DFT results

Crystal & Symmetry & Case & Method & Remark & Result & experiment \\
\hline
(11$\bar{2}$0)-oriented CdInAsS surface & R3m, rhombohedral & 6.3 Å thick film & HSE06 & - & ionization energy 5.81 eV & - \\
Y$_2$AuZn$_3$Ga$_4$ & C222, orthorhombic & point defect Cd$_{\mathrm{Ga}}$ (site 1 of 3), 1 out of 12 & HSE06 & - & substitutional energy 0.39 eV & - \\
PbSe$_2$ & I4/mcm, tetragonal & point defect Mn$_{\mathrm{Pb}}$, 1 out of 8 & BLYP & - & total magnetic moment per cell 5 Bohr magnetons; maximum atom-resolved spin moment 4.359 Bohr magnetons & - \\
Pd$_2$CuSn$_4$ & R$\bar{3}$m, rhombohedral & - & PET-OMat-S (machine-learned potential) & - & atomic volume 21.5 Å³/atom & - \\
ordered AgSn$_{0.5}$Si$_{0.5}$Te$_2$ & Fmm2, orthorhombic & point defect Sn$_{\mathrm{i}}^{0}$, simulation box of 32 atoms & r2SCAN & - & largest atomic shift in the host crystal 2.010 angstrom & - \\
(110)-oriented MgLa$_2$Al surface & P4/mmm, tetragonal & 10.7 Å thick film & r2SCAN+D3(BJ)-ATM & - & surface energy 0.97 J/m^2 & - \\
(11$\bar{2}$0)-oriented Ti$_2$Cr$_2$CN$_3$ surface & R$\bar{3}$m, rhombohedral & 5.9 Å thick film & r2SCAN & doubtful & WF 4.04 eV & - \\
Tl2InBiBr6 & R3 & Te substituting for Br (site 2 of 2), 1 in 18 & HSE06 & doubtful: it includes the strain energy of another functional's geometry & substitutional energy 1.88 eV & - \\
ordered AlAs$_{0.6}$Sb$_{0.4}$ & Imm2, orthorhombic & - & HSE06 & - & atomic volume 25.3 Å³/atom & - \\
(11$\bar{2}$0)-oriented CuAlSe$_2$ surface & R3m, rhombohedral & 7.9 Å thick film & HSE06 & - & theoretical smallest valence-to-conduction band gap at the same k-point 2.336 eV & bulk CuAlSe2 (I-42d): band gap 2.67 eV (295 K) \\
Ti3Ag3S8 & R-3m & neutral S vacancy (next to 2 Ag and 2 Ti), 28-atom cell, from the pure elements & PBEsol & - & defect formation enthalpy ΔH$_f$ 1.52 eV & - \\
fergusonite LaNbO$_4$ & C2/c, monoclinic & point defect Sb$_{\mathrm{Nb}}$, 1 out of 4 & HSE06 & - & substitutional energy 5.35 eV & - \\